{"compound": "trigonal Bi2AlGa", "space_group": "P3m1", "method": "GGA-PBE", "bulk modulus [GPa]": 37}
{"compound": "L12 AlPt3", "method": "GGA-PBEsol", "bulk modulus [GPa]": 255}
{"compound": "double perovskite InAgCs2F6", "method": "MACE-MPA-0 (machine-learned potential)", "bulk modulus [GPa]": 35}
{"compound": "zinc-blende ZnSe", "space_group": "F-43m", "method": "GGA-PBE", "bulk modulus [GPa]": 57, "experiment": "bulk modulus = 62.5 GPa"}
{"compound": "cubic Al", "space_group": "Fm-3m", "method": "EAM (force field)", "bulk modulus [GPa]": 75, "experiment": "bulk modulus = 72.2 GPa (isothermal)"}
{"compound": "PbCl2", "space_group": "Fm-3m", "method": "GGA-PBE", "bulk modulus [GPa]": 37, "experiment": "PbCl2 (Pnma): bulk modulus = 34 GPa (powder, high-pressure XRD equation of state)"}
{"compound": "tetragonal NiCo5Cu2", "space_group": "P4/mmm", "method": "PET-OMat-S (machine-learned potential)", "bulk modulus [GPa]": 174}
{"compound": "orthorhombic Au7Pd", "space_group": "Cmmm", "method": "PET-OMAD-S (machine-learned potential)", "bulk modulus [GPa]": 167}